Calculated properties

CoSi in Pnma, +2.4% biaxial strain in the (001) plane, other dimensions held / MACE-MPA-0 (machine-learned potential) (remark: without LO-TO splitting) / ω_max(Γ) 344 cm^-1; vs experimental value: unstrained CoSi (P213): highest zone-centre phonon = 420 cm⁻¹ (single crystal, infrared reflectivity)
yttrium oxyorthogermanate in Cmc21, under biaxial strain of +2% in the (001) plane, other dimensions fixed / r²SCAN (remark: without LO-TO splitting) / ω_max(Γ) 812 cm^-1
RhIrAl2 in Fm-3m / BEEF-vdW (remark: without LO-TO splitting) / ω_max(Γ) 329 cm^-1
NbV4Ge4 in I4/m / r²SCAN (remark: without LO-TO splitting) / ω_max(Γ) 288 cm^-1
rhombohedral elemental selenium in R-3, under 4 GPa / vdW-DF3-opt2 (remark: without LO-TO splitting) / ω_max(Γ) 194 cm^-1; vs experimental value: Se (chain-structured selenium, P3121) at ambient pressure: highest zone-centre phonon = 236 cm⁻¹ (powder, Raman spectroscopy)
CsSe in P-6m2 / r²SCAN (remark: without LO-TO splitting) / ω_max(Γ) 251 cm^-1
Al3Ga2Sb2As3 in Cm, +0.5% biaxial strain in the (001) plane / HSE (remark: without LO-TO splitting) / ω_max(Γ) 355 cm^-1
Cd2Mg2S3Se in R3m / PET-OMat-S (machine-learned potential) (remark: without LO-TO splitting) / ω_max(Γ) 358 cm^-1